Simulation summary

* ZrNbN2 (space group Pmma): r²SCAN density of electronic states g(E) within roughly 0.2 eV on either side of the Fermi level 0.428 states/eV per atom
* Ca4Zr3O10 (space group I4/mmm): r²SCAN average volume per atom 14.1 Å^3/atom
* Pt4AgTiCu4 (space group Pmmm), at 10 GPa: r2SCAN+rVV10 density of electronic states g(E) within roughly 0.2 eV on either side of the Fermi level 0.465 states/eV per atom
* zinc molybdate (space group P2/c), +3% uniaxial strain along [001], other dimensions held: MACE-MPA-0 (machine-learned potential) (remark: without LO-TO splitting) maximum zone-center phonon frequency (no LO-TO splitting) 807 1/cm; vs observed: unstrained ZnMoO4 (P2/c): highest zone-centre phonon = 878 cm⁻¹ (powder, FT-Raman)
* HfRhPtSi (space group I-4m2): HSE06 calculated energy band gap 0.00 eV
* Sn3ZnSeTe3 (space group Amm2): HSE06 enthalpy of formation -0.32 eV per atom
* rhodium monoarsenide (space group P63/mmc): HSE06 density of electronic states g(E) within roughly 0.2 eV on either side of the Fermi level 0.440 states/eV per atom, mean magnitude of the group velocity on the Fermi surface 7.703 10⁵ m/s
* Mo3WS4Se4 (space group P1): rVV10 enthalpy of formation -0.76 eV per atom
* Sc2GeTe (space group R-3m): rev-vdW-DF2 average volume per atom 23.0 Å^3/atom
* cubic mercury telluride (space group F-43m): PBEsol (remark: without LO-TO splitting) maximum zone-center phonon frequency (no LO-TO splitting) 109 1/cm; vs observed: HgTe (zinc blende, F-43m): highest zone-centre phonon = 116 cm⁻¹ (film, 1.5 K, resonant Raman scattering)
* AlPS4 (space group I222): PET-OMat-S+D3(BJ) (machine-learned potential) average volume per atom 23.6 Å^3/atom; vs observed: AlPS4 (P222): volume = 23.99 Å³/atom (diffraction)
* half-Heusler LuNiSb (space group F-43m), at 12 GPa: HSE06 calculated energy band gap 0.40 eV
* NaGeAs (space group R3m): r²SCAN effective mass of electrons 0.26 m_0
* NbW2C2N (space group Amm2): r²SCAN a-axis length 2.846 angstrom, lattice parameter b 8.795 angstrom, unit-cell edge length c 5.078 angstrom, density 13.03 g/cc, average nearest-neighbor distance ⟨dNN⟩ 2.201 angstrom
* MgHfZn6 (space group P4/mmm): PBEsol density of electronic states g(E) within roughly 0.2 eV on either side of the Fermi level 0.495 states/eV per atom, Hill-averaged shear modulus GH 36.09 GPa, isotropic Young's modulus in the Voigt–Reuss–Hill (VRH) scheme 95.29 GPa, C11 133.1 GPa, C12 56.08 GPa, C13 78.83 GPa
* Nb6MoSn (space group Pm-3): optB88-vdW enthalpy of formation -0.08 eV per atom
* Ga3AlN4 (space group Pm): PBEsol static k value 9.9
* CV2 (space group P-3m1), +2.4% uniaxial strain along [11-20], other dimensions held: HSE06 density of electronic states g(E) within roughly 0.2 eV on either side of the Fermi level 0.296 states/eV per atom, mean magnitude of the group velocity on the Fermi surface 2.809 10⁵ m/s, total energy per atom referenced to zero strain 8.333 meV atom⁻¹, uniaxial stress (tension positive) 10.56 GPa
* manganese hexafluorotitanate (space group Fm-3m), -1% uniaxial strain along [111]: PBEsol softest optical mode frequency at q = 0 (negative if unstable) -32.72 1/cm
* AgCuZnAl (space group F-43m): LDA enthalpy of formation -0.09 eV per atom
* Mg3CdS3Se (space group Cm): AM05 enthalpy of formation -1.11 eV per atom
* lithium indium diselenide (space group I-42d), on the lattice of LiGaSe2: r2SCAN+D4 (remark: without LO-TO splitting) maximum zone-center phonon frequency (no LO-TO splitting) 433 1/cm
* Rb5NaO2Te (space group P4/mmm): HSE06 average volume per atom 35.8 Å^3/atom
* In4NP2As (space group P-4m2): PBEsol (remark: without LO-TO splitting) maximum zone-center phonon frequency (no LO-TO splitting) 393 1/cm
* BaPb4SnS6 (space group C2/m): PBEsol longitudinal sound velocity vl (polycrystalline) 3.732 km/s, transverse acoustic velocity vT in polycrystalline form 2.047 km/s, Debye characteristic temperature from elastic data 228.2 K
* Sn3Ge2Si3 (space group P3m1), at 0.5 GPa: PBEsol density of electronic states g(E) within roughly 0.2 eV on either side of the Fermi level 0.187 states/eV per atom
* ZnSc2SnN4 (space group I-4): LDA (remark: doubtful) hole effective mass (harmonic mean over directions) 2.118 m_0
* Ba2SrPbTe3S (space group Pm): vdW-DF-cx effective mass of electrons 0.28 m_0
* sodium azide (space group R-3m): HSE06+BSE EB of the lowest-lying direct exciton 3.669 eV
* hexagonal-diamond Ge (space group P63/mmc), +1.5% shear strain between [0001] and [11-20]: HSE06 calculated smallest valence-to-conduction band gap at the same k-point 0.305 eV
* Mn3Pt (space group Pm-3m), +3% biaxial strain in the (110) plane: MVS density of electronic states g(E) within roughly 0.2 eV on either side of the Fermi level 0.818 states/eV per atom, mean magnitude of the group velocity on the Fermi surface 3.358 10⁵ m/s, spin polarization near the Fermi level -46.71 %, maximum site-projected spin moment 3.574 Bohr magnetons; vs observed: Mn3Pt (Pm-3m): ordered moment = 3 μB (for Mn, give or take 0.3, at 77 K, by neutron diffraction, on a powder)
* Ag2SnPbBr6 (space group Cm), -1% biaxial strain in the (001) plane: SevenNet-0 (machine-learned potential) average volume per atom 37.9 Å^3/atom